Within DFT-PBEsol, hcp Fe in P63/mmc (+1.5% shear strain between [0001] and [1-100]) is found to have a density of states N(E) averaged over approximately EF ± 0.2 eV of 1.181 states/eV per atom, a mean Fermi speed of 3.768 10⁵ m/s, a strain energy Es of 1.298 meV atom⁻¹ and a shear stress of 2.828 GPa.

Within DFT-r2SCAN, WH in P63/mmc, hexagonal is found to have a density of states N(E) averaged over approximately EF ± 0.2 eV of 0.318 states/eV per atom and a mean Fermi speed of 5.033 10⁵ m/s.

Within r2SCAN0, In4As3Bi in P-43m, cubic (remark: doubtful: the cell isn't fully relaxed) is found to have a calculated Eg^dir of 0.553 eV.

Within PET-OMAD-S (machine-learned potential), La3Y2LuSb3Bi3 in Cm, monoclinic is found to have a formation energy from the elements of -0.98 eV per atom.

Within DFT-HSE06, CsLiZnF6 in P312, trigonal (strained +4.5% in shear between [11-20] and [1-100]) is found to have a strain energy Es of -26.56 meV atom⁻¹ and a shear stress of -0.165 GPa.

Within MS2, Y2AgGa in P4/mmm is found to have a density of states N(E) averaged over approximately EF ± 0.2 eV of 0.642 states/eV per atom and a mean Fermi speed of 3.884 10⁵ m/s.

Hf2ZrS3Se3 in P3m1, trigonal (pressurized to 2 GPa) was studied in MACE-MPA-0+D3(BJ) (machine-learned potential), where its lowest zone-center optical phonon frequency (negative if imaginary) equals 20.77 cm⁻¹.

In the lab, SiSe2 (bulk chain structure of edge-sharing tetrahedra, Ibam) shows a highest zone-centre phonon of 515 cm⁻¹ (Raman). Within DFT (LDA), SiSe2 in P3221, trigonal (remark: without LO-TO splitting) is found to have a highest optical phonon frequency at Γ of 433 cm⁻¹.

NaCeOsH6 in F-43m, cubic (pressurized to 8 GPa) was studied in DFT-HSE06, where its maximum local spin moment equals 0.938 μB.

Within PET-OMat-S (machine-learned potential), Ba2LaS3 in P-3m1 is found to have a G_VRH of 28.92 GPa, a Young's modulus (Voigt–Reuss–Hill average) of 73.21 GPa, a C11 of 88.33 GPa, a C12 of 27.14 GPa, a C13 of 39.26 GPa and a C33 of 80.84 GPa.

Within DFT (LDA), LiScPtSn in F-43m, cubic is found to have a mh* (harmonic average over directions) of 0.363 mₑ.

Experiment gives unstrained GaAs (F-43m) a band gap of 1.42 eV (300 K, bulk). Within DFT-HSE06, GaAs in P63/mmc, hexagonal (at the lattice parameters of AlAs) is found to have a calculated band gap Eg of 0.00 eV.

MgPtRhIn in F-43m, cubic was studied in DFT-HSE06, where its density of states N(E) averaged over approximately EF ± 0.2 eV equals 0.433 states/eV per atom and its mean Fermi speed equals 5.556 10⁵ m/s.

Within PET-OMAD-S (machine-learned potential), InGa2As3 in I-4m2 is found to have an average κL at 300 K of 14.84 W/(m K), a phonon thermal conductivity perpendicular to the c-axis at 300 K of 16.37 W/(m K), a κph ∥ c at 300 K of 11.78 W/(m K) and an isotopically pure lattice thermal conductivity κ_pure at 300 K, averaged over x, y and z of 14.94 W/(m K).

CoFe3Cu in P2/m, monoclinic was studied in DFT-r2SCAN, where its volume per atom equals 11.7 Å3/atom.

Rh2PtCuAl4 in R-3m was studied in PET-OMat-S (machine-learned potential) (remark: without LO-TO splitting), where its highest optical phonon frequency at Γ equals 310 cm⁻¹.